At the r²SCAN level, In2Ga3AlP6 (indium gallium aluminum phosphide) [P3m1] shows a calculated band gap of 1.2 eV.
At the DD-RSH-CAM level, magnesium boronitride [P4/mmm] (relaxed from Pmmm) shows a calculated band gap of 1.9 eV.
At the HSE level, W3TiC4 (tungsten titanium carbide) [Cmm2] shows a calculated band gap of 0.0 eV.
At the HSE level, ordered PbSi0.5Ge1.5 [Cm] (2 GPa) shows a calculated band gap of 0.0 eV.
At the LDA level, Ge5S4Se [I4/mmm] shows a calculated band gap of 0.0 eV.
According to HSE, ordered Mo0.75W0.25Se3 [P-1] has a calculated band gap of 0.0 eV.
According to mTASK, NaBaAgSnS4 [I-4] (at 2 GPa) has a calculated band gap of 2.6 eV.
At the r²SCAN+D3(BJ)-ATM level, LaNbO4 [F-43m] shows a calculated band gap of 5.1 eV. In the lab, LaNbO4 (monoclinic fergusonite, C2/c) shows a band gap of 4.35 eV (powder, UV-vis diffuse reflectance).